Calculated properties

Crystal	Space group	System	Functional	Result	observed
Cs2Mg3O16W4	I-42d	-	r²SCAN	high-frequency relative permittivity 2.55; lowest Γ-point optical vibrational wavenumber 17 cm⁻¹; max. Gamma-point phonon frequency (incl. LO/TO splitting) 1002 cm⁻¹	-
S6Ti2Zr	C2/m	-	r²SCAN	high-frequency relative permittivity 11.96	-
B3Be2O24P7	P2/c	-	r²SCAN	high-frequency relative permittivity 2.63	-
HKO	Cmc2_1	-	HSE06	calculated smallest valence-to-conduction band separation at the same k-point 5.62 eV	-
Co3Ge2Si	P-62m	-	r²SCAN	V/N 13 Å^3/atom	-
Mg2Ti2C	P-3m1	-	r²SCAN	density ρ 3.11 g/cm³; energy relative to competing phases 0 meV/atom; cohesive energy of the solid 4.53 eV atom⁻¹; electronic DOS g(E_F) 0.46 per eV per atom	-
AgBr6InRb2	Fm-3m	-	r2SCAN+rVV10	net magnetic moment μ 0.0 μ_B/atom	-
AlNiSi	Pnma	-	r²SCAN	formation energy from the elements -0.3 eV atom⁻¹	-
B2 RuTi	-	-	r²SCAN	bandwidth of hyperbolic dispersion 0.00 eV; chroma 3; lightness index L* 82; a* (CIE 1976 L*a*b*) 0.00; CIE b* -3; minimum principal-axis plasma energy ħω_p,min 4.73 eV	-
Pd3Si2Y	Imma	-	r²SCAN	density ρ 7.76 g/cm³; energy relative to competing phases 96 meV/atom; cohesive energy of the solid 5.12 eV atom⁻¹; electronic DOS g(E_F) 0.49 per eV per atom	-
H6NaReZr	P6_3mc	-	r²SCAN	net magnetic moment μ 0.0 μ_B/atom	-
I2K4O	I4/mmm	element: K	PBEsol, harmonic	lowest optical phonon frequency at Γ (PBEsol, negative if imaginary) 41 cm⁻¹; PBEsol maximum zone-center phonon frequency without the nonanalytic term 280 cm⁻¹; min ω_ph(q) over cell-doubling q (PBEsol, < 0 if imaginary) 15 cm⁻¹; most negative imaginary-mode wavenumber calculated with the PBEsol functional (0 if none) 0 cm⁻¹; PBEsol highest phonon frequency ω_max 325 cm⁻¹; ⟨ω_ph⟩ from PBEsol 111 cm⁻¹	-
CN4Th2	Immm	-	r²SCAN	calculated electronic band gap 2.5 eV	-
AlBr6CuHg	C2	-	r²SCAN	r2SCAN starting-point direct band gap 1.24 eV	-
BaHg2Tl6	P-31m	-	r²SCAN	net magnetic moment μ 0.0 μ_B/atom	-
GeMg2Ni3	R-3m	-	r²SCAN	solar absorptivity of a planar surface 37 %; localised surface plasmon Q factor (−ε_1/ε_2) for 532 nm light 0.40; R(532 nm) 53 %; visible light transmittance of a film 10 nm thick 32 %; absolute reflectance anisotropy between polarizations at 532 nm 17 points; ω_p,mid/ω_p,max (principal values) 0.52	-
CsPbBi	Imm2	-	HSE06	calculated electronic band gap 0.7 eV	-
IrLu2NbRu2	P4/mmm	-	GGA-PBEsol	density ρ 13.54 g/cm³; electronic DOS g(E_F) 0.39 per eV per atom	-
GaNdSb2	I-42d	-	GGA-PBEsol	full-QHA α_V/3 at 300 K (PBEsol) 12.6 ×10⁻⁶ K⁻¹; magnitude ratio of negative to positive mode contributions to the CTE at 300 K (PBEsol) 1 %	-
GeO4Th	F-43m	non-spin-polarized	r²SCAN	formation energy from the elements -2.7 eV atom⁻¹	-
BrHRa	P4/nmm	-	PBEsol, harmonic	lowest zone-centre optic phonon wavenumber calculated with PBEsol (negative when imaginary) 57 cm⁻¹; PBEsol maximum zone-center phonon frequency without the nonanalytic term 825 cm⁻¹; min ω_ph(q) over cell-doubling q (PBEsol, < 0 if imaginary) 24 cm⁻¹; most negative imaginary-mode wavenumber calculated with the PBEsol functional (0 if none) 0 cm⁻¹; PBEsol highest phonon frequency ω_max 907 cm⁻¹; ⟨ω_ph⟩ from PBEsol 301 cm⁻¹	-
SSe2Zr	P2_1/m	-	r2SCAN+rVV10	formation energy from the elements -1.3 eV atom⁻¹	-
CNZr2	R-3m	-	anisotropic Eliashberg theory in PBEsol	superconducting critical temperature T_c (anisotropic Migdal–Eliashberg) 1.7 K	-
Se4SiW	Pca2_1	-	r2SCAN+rVV10	V/N 27 Å^3/atom	-
β-Ag2MoO4	-	-	HSE06	calculated smallest valence-to-conduction band separation at the same k-point 3.60 eV	optical gap = 3.38 eV (the highest of five samples, the lowest being 3.30 eV, at an unstated temperature, by diffuse reflectance, on a powder)
AgInSe3Zn	Cm	-	r2SCAN+rVV10	average effective mass of the heavier carrier 0.66 mₑ	-
Ag2GeMgS4	I-4	-	r²SCAN	density ρ 4.08 g/cm³	-
Zn2InAsSe2	P3m1	-	r2SCAN+rVV10	hot-electron cooling rate via polar phonon emission 0.382 eV/ps; polar optical phonon (POP) emission time τ_em for hot electrons 50.3 fs; hot-electron effective mass 0.109 mₑ; hot-hole cooling rate due to polar phonons 0.915 eV/ps; inverse POP emission rate of hot holes 21.2 fs; hot-hole effective mass 0.727 mₑ	-
Mg2Pt4Si	I4/mmm	-	r²SCAN	formation energy from the elements -0.8 eV atom⁻¹	-
H2K5PdSb	P4/mmm	-	r²SCAN	formation energy from the elements -0.4 eV atom⁻¹	-
KLiSO4	P31c	-	r²SCAN	density ρ 2.40 g/cm³; energy relative to competing phases -8 meV/atom; cohesive energy of the solid 4.45 eV atom⁻¹	KLiSO4 (P63): density = 2.393 g/cm³ (293 K)
O6Sr2TeZr	R-3	-	r²SCAN	calculated Kane parameter E_p for the transition across the lowest direct bandgap 1.74 eV	-